Simulation summary

[r2SCAN+rVV10] BaCdPF in P4/nmm: cell volume per atom = 22 Å3/atom
[HSE06 + spin-orbit coupling] In0.8125Ga0.1875As/In0.3125Al0.6875As0.8125Sb0.1875 on InAs(001): conduction band offset E_c(second layer) − E_c(first layer) = 0.849 eV, valence band offset E_v(first layer) − E_v(second layer) = 0.0357 eV, theoretical band gap of the first layer = 0.262 eV, theoretical band gap of the second layer = 1.15 eV
[HSE06 + spin-orbit coupling] GaAsSb (43.75% Sb)/InAlP (56.25% In) interface, (001) orientation, at the in-plane lattice constant of InP: conduction band offset E_c(second layer) − E_c(first layer) = 0.264 eV, valence band offset E_v(first layer) − E_v(second layer) = 0.884 eV, theoretical band gap of the first layer = 0.690 eV, theoretical band gap of the second layer = 1.84 eV
[r2SCAN+rVV10] rutile IrO2(100)/fcc Rh(110) junction, coincidence cell 2: work of separation W_sep = 3.05 J/m², smallest cross-interface atomic separation = 1.96 Å, work function difference (film minus the substrate) = 1.55 eV
[r2SCAN+rVV10] bcc Cr(100)/monoclinic Al2O3(100) junction (remark: this method failed a lab check: work of separation): work of separation W_sep = 1.78 J/m²
[r²SCAN] cassiterite (SnO2): cell volume per atom = 12 Å3/atom [measured: volume 11.92 Å³/atom (diffraction)]
[HSE06 + spin-orbit coupling] In0.125Ga0.875As0.125Sb0.875/InAlAs (56.25% In) interface, (001) orientation, at the in-plane lattice constant of GaSb: conduction band offset E_c(second layer) − E_c(first layer) = -0.169 eV, valence band offset E_v(first layer) − E_v(second layer) = 0.652 eV, theoretical band gap of the first layer = 0.404 eV, theoretical band gap of the second layer = 0.887 eV
[r2SCAN+rVV10] cubic YPt3(100)/hexagonal Ru(10-10) junction: work of separation W_sep = 4.48 J/m², smallest cross-interface atomic separation = 2.47 Å, work function difference (film minus the substrate) = 0.505 eV
[GGA-PBEsol] Ti3P in Pnma: compression modulus = 151 GPa
[GGA-PBEsol] LaPtAlO in P4/nmm: cell volume per atom = 19 Å3/atom
[r2SCAN+rVV10] ZrC(100)/WSe2 monolayer: rigid work of separation = 0.521 J/m², interfacial spacing = 3.16 Å, WF of the contact = 4.10 eV, shift of the vacuum level caused by the 2D overlayer = -0.0323 eV
[r2SCAN+rVV10] Pbcn FeAl3Si2(001) on Fm-3m KCl(100): smallest cross-interface atomic separation = 2.48 Å, interface dipole (ID) = 2.85 eV
[r2SCAN+rVV10] cubic Si(110)/olivine-type Ca2GeO4(010) junction: work of separation W_sep = 1.49 J/m², smallest cross-interface atomic separation = 1.69 Å, interface dipole (ID) = 2.15 eV
[r2SCAN+rVV10 with HSE06 band edges] film of tetragonal SnO2(101) on zircon-type HfSiO4(110): valence band offset E_v(film) − E_v(substrate) = 0.313 eV, conduction band offset E_c(film) − E_c(substrate) = -4.12 eV
[r²SCAN] MgHg2ZnS4 in Pmn2_1: cell volume per atom = 23 Å3/atom
[r2SCAN+rVV10 with HSE06 band edges] Fm-3m CaF2(111) on R3m InSe(0001): valence band offset E_v(film) − E_v(substrate) = -3.58 eV, conduction band offset E_c(film) − E_c(substrate) = 4.79 eV
[r²SCAN] Ni3InSn in R-3m: compression modulus = 125 GPa
[r2SCAN+rVV10 with HSE06 band edges] film of tetragonal ZnF2(100) on rhombohedral AlF3(01-12), coincidence cell 2: valence band offset E_v(film) − E_v(substrate) = 1.05 eV, conduction band offset E_c(film) − E_c(substrate) = -3.54 eV
[HSE06 + spin-orbit coupling] InGaAs (56.25% In)/In0.1875Al0.5Ga0.3125P0.1875Sb0.8125 interface, (001) orientation, at the in-plane lattice constant of InAs: conduction band offset E_c(second layer) − E_c(first layer) = 1.17 eV, valence band offset E_v(first layer) − E_v(second layer) = -0.155 eV, theoretical band gap of the first layer = 0.208 eV, theoretical band gap of the second layer = 1.22 eV
[a dielectric-dependent hybrid + spin-orbit coupling] PbHf0.25Sn0.75O3/SrHfO3 interface, (001) orientation, at the in-plane lattice constant of PbHf0.25Sn0.75O3: valence band offset E_v(first layer) − E_v(second layer) = 1.01 eV, theoretical band gap of the first layer = 3.80 eV, theoretical band gap of the second layer = 6.43 eV
[r2SCAN+rVV10 with HSE06 band edges] film of rock-salt LiF(100) on rhombohedral CaCN2(11-20), coincidence cell 2: valence band offset E_v(film) − E_v(substrate) = -4.63 eV, conduction band offset E_c(film) − E_c(substrate) = 2.36 eV
[r²SCAN] Ru on amorphous HfSiO4 (remark: a learned potential made the glass; this method failed a lab check: effective work function on HfO₂): eWF = 4.63 eV
[r2SCAN+rVV10] fcc Pt(100)/cubic CsPbBr3(100) junction: smallest cross-interface atomic separation = 2.48 Å, interface dipole (ID) = 1.06 eV
[r²SCAN] TiNi3PtAl in I4/mmm: theoretical energy gap = 0.0 eV